HSE gives a two-dimensional structure of BiSbSe2Te in R-3m, No. 166 (1 ML) a theoretical band-gap energy of 1.35 eV. When bulk BiSbSe2Te (phase not stated) is measured, the band gap is 0.3 eV (single crystal, approximate, bulk gap of topological insulator).

PET-OMat-S (machine-learned potential) gives O3RuV in R3c, No. 161 a stiffness matrix element C11 of -572.4 GPa, a stiffness matrix element C12 of 898.4 GPa, a stiffness matrix element C13 of 185.3 GPa, a stiffness matrix element C33 of 257.9 GPa, a stiffness matrix element C44 of 105.5 GPa and a highest zone-center phonon frequency of the computed cell of 563.5 cm-1.

GGA-PBEsol predicts that an AsGa(110) slab (10.1 Å thick layer) has an electron affinity (EA) of 4.26 eV. When the (110) surface of AsGa (F-43m) is measured, the electron affinity is 4.07 eV (single crystal, (110) face, photoelectric threshold minus gap).

HSE06@PBE gives a cuprite-type Ag2O(111) slab (10.7 Å thick layer) an electron affinity (EA) of 4.45 eV.

DFT-LDA predicts that the (11-20) surface of Li2BiNbO6 in R-3 (10.3 Å film) has an ionization energy of 7.45 eV.

DFT-LDA predicts that a Ca3Sr(111) slab in Pm-3m, No. 221 (6.4 Å thick layer) has an E_surf of 0.62 J/m².

PBE0 gives a neutral Mg_Ga center in GaMgO4Sc in R3m, No. 160 (supercell of 28 atoms) a theoretical largest E_g near the Fermi energy of 4.248 eV, a theoretical gap between the highest occupied and lowest unoccupied levels of 1.157 eV, a net magnetic moment of the simulation cell (spin only) of 1 μB and a maximum local spin moment of 0.483 μB.

GGA-PBEsol predicts that an In2NP(11-20) slab in R3m, No. 160 (5.7 Å thick layer) has an electron affinity (EA) of 4.60 eV.

RPBE+D3 gives a CdTe(110) slab (9.4 Å thick layer) an ionization energy of 5.22 eV. Measurements on it find an ionisation energy of 5.78 eV ((110) face).

GGA-PBE predicts that greenockite (CdS) has a theoretical lowest direct band-gap energy E_dir of 1.246 eV. Measurements on it find a band gap of 2.42 eV (wurtzite, at Γ).

GGA-PBE predicts that In substituting for Ta in TaSiC2 in P3m1 (1 in 9) has a density of states N(E) averaged over approximately E_F ± 0.4 eV of 0.305 states/eV per atom.

BLYP predicts that GaLiSSe in Pmn2_1, No. 31 has a theoretical lowest direct band-gap energy E_dir of 0.828 eV.

GGA-PBEsol gives a MgTe2Zn(11-20) slab in R3m, No. 160 (6.6 Å thick layer) an E_surf of 0.35 J/m².

vdW-DF-cx gives O6Sr2TiZr in I4/m, No. 87 (remark: doubtful: it includes the strain energy of another functional's geometry) a mixing enthalpy with respect to I4/mcm SrTiO3 and I4/mcm SrZrO3 of 8.456 meV atom⁻¹.

MS2 gives Sb2Te3 in Pnma, No. 62 a harmonic mean of the directional hole effective masses of 1.673 m_e. In the lab, Sb2Te3 (trigonal, R-3m) shows a hole mass of 0.34 m_e (density-of-states).

HSE06@PBE gives a neutral V_Ge center in alpha-quartz GeO2 (supercell of 27 atoms) (remark: doubtful) a theoretical largest E_g near the Fermi energy of 2.076 eV. In the lab, undoped GeO2 (hexagonal, quartz type, P3121) shows a band gap of 6.6 eV.

r²SCAN predicts that a neutral As_P center (site 1 of 4) in AlAsGa4P4 in Cm, No. 8 (supercell of 30 atoms) has an average outward displacement of the defect's nearest neighbors of 0.062 Å and a maximum host-atom displacement of 0.065 Å.

rev-vdW-DF2 gives orthorhombic GeSe a cell volume per atom of 23.6 Å³ per atom. As measured, it has a volume of 22.57 Å³/atom (diffraction).

HSE gives In2Al3As4Sb in Cm a theoretical largest E_g near the Fermi energy of 0.905 eV and a theoretical gap between the highest occupied and lowest unoccupied levels of 0.905 eV.

GGA-PBE predicts that a film with its surfaces parallel to the (11-20) planes of Bi2CaMg2 (~10 Å thick) has an ionization energy of 4.12 eV.

GGA-PBEsol predicts that alpha-MoSi2 in I4/mmm, No. 139 has a cell volume per atom of 13.3 Å³ per atom. When it is measured, the volume is 13.42 Å³/atom (diffraction).

GGA-PBEsol gives a neutral V_Hf center in HfO4Zr in P-4m2, No. 115 (supercell of 24 atoms) (remark: doubtful) a maximum local spin moment of 0.402 μB.

GGA-PBE gives a film with its surfaces parallel to the (001) planes of Al3Ru2 (thickness ≈ 7 Å, Cu substituted for the outermost Al) a density of states N(E) averaged over approximately E_F ± 0.2 eV of 1.117 states/eV per atom.

DFT-LDA gives a NiS(101) slab in P4_2/mmc, No. 131 (5.7 Å thick layer) (remark: doubtful: it includes the strain energy of another functional's geometry) an E_surf of 0.61 J/m².

DFT-LDA gives a neutral V_Al center (site 1 of 3) in Al3Ga2InN6 in Cm, No. 8 (supercell of 36 atoms) a theoretical largest E_g near the Fermi energy of 1.467 eV and a theoretical gap between the highest occupied and lowest unoccupied levels of 0.000 eV.

GGA-PBEsol predicts that AlCNbTi in P-3m1, No. 164 has a density of states N(E) averaged over approximately E_F ± 0.4 eV of 0.338 states/eV per atom.

r²SCAN gives Al2S6Zn3 in R3, No. 146 a ΔH_f of -1.11 eV/atom.

r2SCAN+D3(BJ) predicts that a sheet of As2Se3 in C2/m (2 layers) has an avg. NN distance r_NN of 2.477 Å, an out-of-plane distance between the outermost atoms of 12.75 Å and an average layer-to-layer distance of 6.824 Å.

PET-OMat-S (machine-learned potential) gives Cd3S4Zn in Cm, No. 8 a cell volume per atom of 24.6 Å³ per atom.

GGA-PBEsol gives a MgN2Sn(11-20) slab in R3m, No. 160 (3.4 Å thick layer) an electron affinity (EA) of 4.21 eV.

revPBE+D3(BJ) gives a neutral V_Si center in a sheet of CHgSeSi (with +1.5% equibiaxial in-plane strain applied to a 36-atom cell) (remark: doubtful) a work function φ of 4.36 eV.

r²SCAN predicts that Ag4Co2Cu8NiRh in P4mm, No. 99 (remark: doubtful: it includes the strain energy of another functional's geometry) has a ΔH_f of 0.20 eV/atom.